At the SevenNet-0 (machine-learned potential) level, Ga4Al3PAs6 (R3m, #160) ([0001] axis strained uniaxially by +1.5%) (remark: without LO-TO splitting) shows a highest zone-center phonon frequency of 354 cm⁻¹.

At the HSE06+D3(BJ) level, niobium disulphide (R3m, #160) (lattice fixed to that of NbSe2) shows a lowest optical phonon at the zone centre (negative if imaginary) of 215.6 cm⁻¹.

At the PBEsol+D3(BJ) level, RbAgGaF6 (C2, #5) (remark: doubtful: the average over energy may be far from the value at the Fermi level itself, and can even change the other way) shows a density of states within about 0.2 eV of the Fermi level of 0.646 states/eV per atom.

According to HSE06+BSE, Y2CN2O2 (P-3m1) (-1.5% biaxial strain in the (0001) plane) has a binding energy of the lowest direct exciton of 0.707 eV and a refractive index at 589 nm with excitons of 2.055.

At the optB88-vdW level, VGeAs (I4mm, #107) shows a density of states within about 0.2 eV of the Fermi level of 0.639 states/eV per atom and a mean Fermi velocity of 3.227 10⁵ m/s.

At the GW (G0W0 from HSE06) level, BaSrScNbO6 (Cm, #8) ((001)-plane biaxial strain: +1%, cell clamped out of plane) shows a calculated smallest direct gap of 4.867 eV.

At the RS-DDH level, Li2CdSnS4 (I-42m, #121) (+1.5% (001) biaxial strain) shows a calculated smallest direct gap of 3.329 eV. As measured, unstrained Li2CdSnS4 (Pmn21) has a band gap of 3.26 eV (powder, diffuse reflectance).

According to PBEsol, ZrTiNi6 (Cmmm) has a lowest optical phonon at the zone centre (negative if imaginary) of 111.7 cm⁻¹.

According to HISS+SOC, LaNiZnGe2 (I-4m2) has a calculated band gap of 0.00 eV.

According to RS-DDH, rubidium selenide (Fdd2, #43) has a calculated band gap of 3.62 eV.

According to r2SCAN, Sr2SnPbSi (Pm, #6) (-1.2% (010) biaxial strain) has a volume of 30.7 Å³ per atom.

According to PBEsol, RbZnSbCl6 (P312, #149) has a bulk modulus of 16 GPa.

According to r2SCAN, RbScSe2 (P-3m1) has a hole mass (harmonic mean over directions) of 0.418 m_e.

According to r2SCAN, Ca3AlO (Pm-3m) (+0.5% uniaxial strain along [110]) (remark: doubtful: the k-mesh, or the interpolation on it, may be too coarse) has an energy relative to the unstrained cell of 0.157 meV/atom and a uniaxial stress, positive in tension of 0.461 GPa.

According to HSE06, Na2RuO2Cl4 (I4/mmm) has a calculated band gap of 3.17 eV.

According to PBEsol, SrCaPtZn (F-43m, #216) has a lowest optical phonon at the zone centre (negative if imaginary) of 60.22 cm⁻¹, an electron-phonon coupling constant λ of 0.575 and an electrons' mean free path at 300 K of 5.348 nm.

According to AM05, Sc3RuGa2Al3 (P-62m, #189) has a formation energy of -0.65 eV per atom.

According to PBEsol, Hf8Fe3Ni (P422, #89) has an elastic constant C33 of 224.1 GPa, an elastic constant C44 of 35.08 GPa, a Poisson's ratio (Hill average) of 0.377, a longitudinal speed of sound in a polycrystal of 3.860 km/s, a transverse speed of sound in a polycrystal of 1.715 km/s and an elastic Debye temperature of 221.9 K.

According to HSE06, TiMo2SiC2 (P63/mmc) has a density of states within about 0.4 eV of the Fermi level of 0.414 states/eV per atom.

At the HSE06 level, Cs4H4S2TeSe (Cm) shows a highest zone-centre vibration of the computed cell of 2680 cm⁻¹ and an energy of mixing from Cs2H2SSe and Cs2H2STe in the Pm structure of 1.325 meV/atom.

At the LDA (VWN) level, MnFeAl2 (P4/mmm, #123) (-1% (100) biaxial strain) shows a net magnetic moment of 0.59 μB per atom. Experimentally, unstrained MnFeAl2 (alloy, Pm-3m) has a saturation moment per atom of 0.4725 μB (5 K, vibrating sample magnetometry).

According to r2SCAN, HfTiCu (I4mm) (+3% uniaxial strain along [100]) has a volume of 17.0 Å³ per atom.

At the HSE06 level, CsRbAg2S2 (P4mm) shows a calculated band gap of 1.70 eV.

At the LDA level, AlB3N4 (P-43m) (-1.5% uniaxial strain along [110], other dimensions held) shows a calculated band gap of 3.39 eV.